We ran r2SCAN on SrLaScO<sub>4</sub> (space group C2/m, monoclinic) and found that its volumetric mass density is 5.39 g/cc, its formation energy ΔE<sub>cp</sub> relative to the most competing phases is 22 meV per atom and its cohesive energy is 6.58 eV/atom. We ran PBE on RbCdCl3 (space group Pnma) and found that its magnetization M is 0.00 Bohr magnetons per atom. We ran r2SCAN+U, with Sm³⁺ and U = 5 eV on Sm<sub>3</sub>BiN (space group Pm-3m, cubic) (U: 5, valence: 3) and found that its r2SCAN+U energy of the highest occupied 4f state is -5.0 eV and its lowest empty 4f level in r2SCAN+U is 0.2 eV. We ran r2SCAN+rVV10 on HgTi<sub>2</sub>N<sub>2</sub>Cl<sub>4</sub> (space group P2<sub>1</sub>/c, monoclinic) and found that its tensile modulus is 41 GPa. When KHgBi (space group P4/nmm, tetragonal) is calculated with r2SCAN+rVV10, the volumetric mass density is 7.43 g/cc, the cohesive energy is 1.72 eV/atom and the density of states at the Fermi energy is 0.279 per eV per atom. When LiSrBe<sub>3</sub>F<sub>9</sub> (space group R3, rhombohedral) is calculated with r2SCAN, the volume per atom is 12.6 Å^3/atom. We ran r2SCAN+U+rVV10 on Cl6MoNaV (space group P312, trigonal) and found that its magnetization M is 0.67 Bohr magnetons per atom. When MgZnSb (space group Pnma, orthorhombic) is calculated with PBE, the magnetization M is 0.00 Bohr magnetons per atom. We ran r2SCAN+U on MnCrF<sub>4</sub> (space group P-1, triclinic) and found that its volumetric mass density is 3.89 g/cc and its formation energy ΔE<sub>cp</sub> relative to the most competing phases is 20 meV per atom. When Mn<sub>11</sub>SiO<sub>24</sub> (space group Cmmm, orthorhombic) is calculated with r2SCAN+U, the ΔH<sub>f</sub> is -1.93 eV/atom. We ran r2SCAN+rVV10 on CsRbSe (space group R-3m, rhombohedral) and found that its ΔH<sub>f</sub> is -1.28 eV/atom. We ran r2SCAN+U+rVV10 on Mn<sub>3</sub>Al<sub>2</sub>Si<sub>3</sub>O<sub>12</sub> garnet and found that its volume per atom is 9.7 Å^3/atom. Experimentally, Mn3Al2Si3O12 (Ia-3d) has a volume of 9.79 Å³/atom (261 K, diffraction).